compound  space group  system  experiment  method  remark  theoretical minimum direct band gap [eV]
AsSbSe2Te  R3m  -  -  PBE+D3  -  0.280
BeCdZnSe3  P3m1  -  -  HSE06@PBE  -  2.016
bismuth phosphate  Cmcm  (001) facet, film thickness 3.6 Å  -  HSE06@PBE  -  4.525
HfZrS4  I-4m2  (100) surface, 10.1 Å film  -  GGA-PBEsol  -  1.342
diamond cubic silicon  -  (110) facet, H-terminated 15.5 Å slab  bulk Si (diamond, Fd-3m): smallest direct gap 3.35 eV (0 K, at zone centre)  HSE06@PBE  -  1.513
PbSiAsSb  R3m  free-standing 2D crystal, number of layers: 1  -  HSE06@PBE  -  1.544
Al2GaInP4  P3m1  (11-20) facet, film thickness 3.9 Å  -  HSE06@PBE  -  2.909
titanium orthosilicate  Cmmm  (100) facet, film thickness 12.6 Å  -  DFT-LDA  -  1.105
GaInNSb  P3m1  (11-20) facet, film thickness 7.8 Å  -  DFT-LDA  -  0.359
calcium fluoride  -  film with its surfaces parallel to the (010) planes, thickness t ≈ 8 Å  -  r²SCAN+D3(BJ)  -  6.394
NbSeSBr2  C2/m  free-standing 2D crystal, number of layers: 1  -  HSE06@PBE  -  2.049
BiSb3Te6  Cm  sheet, 2 layers  bulk BiSb3Te6 (alloy, R-3m): band gap 0.17 eV (FTIR absorption edge)  r²SCAN+rVV10  -  0.551
Nb2O5  Pmmn  -  Nb2O5 (orthorhombic T-phase, Pbam): band gap 3.42 eV (powder, UV-vis spectroscopy)  GGA-PBE  -  2.882
yttrium orthoaluminate  -  film with its surfaces parallel to the (11-20) planes, ca. 8 Å thick, in the ordered crystal's own setting  -  BLYP  -  4.168
sodium yttrium sulfide  R-3m  (11-20) facet, film thickness 5.9 Å  -  rSCAN  -  2.008
LaB5C  P4mm  (110) surface, 5.9 Å film  -  GGA-PBE  -  0.544
yttrium niobate  P2/c  (001) facet, film thickness 5.3 Å  bulk YNbO4 (C2/c): band gap 4.4 eV (transmittance)  PBE0@PBE  -  6.818
zinc blende indium nitride  -  (110) facet, film thickness 14.3 Å  bulk InN (zincblende, F-43m): band gap 0.61 eV (direct)  HSE  -  0.866
α-gallium germanium telluride  -  -  -  DFT-LDA  doubtful: the gap is so narrow that the bands may be crossed or inverted  0.139
SnSSe  P21/m  free-standing 2D crystal, thickness of 3 layers  -  HSE06@PBE  -  1.576
Be4CdS3Se2  R3m  -  -  HSE  -  3.119
alumina  R-3  -  Al2O3 (R-3c): band gap 8.8 eV  PBE0@PBE  -  8.490
ZnCdMg2O4  Cm  (010) facet, film thickness 8.4 Å  -  r²SCAN  -  2.048
GaAl2Sb3  -  (11-20) film, about 9 Å thick ({110} on the underlying cubic axes), with As for the outermost Sb  -  PBE+D3(BJ)  -  0.940